Calculations on Hf2Sn3Se10 in P-3m1, No. 164 with HSE06+D3(BJ) yield a calculated smallest direct gap of 1.655 eV. With r2SCANh, we obtain for MgCd2Zn3Te6 in Cm, No. 8 a calculated smallest direct gap of 1.950 eV. When ZnTe (P63mc) is measured, the band gap is 2.3 eV (nanostructure, micro-photoluminescence of single nanowires at room temperature). With HSE06, we obtain for wurtzite ZnTe (biaxially strained by -3% in the (11-20) plane) a calculated band gap of 2.12 eV. With PET-OMat-S (machine-learned potential), we obtain for NbMo2Pt2Al6 in Cm, No. 8 a volume of 15.6 Å³ per atom.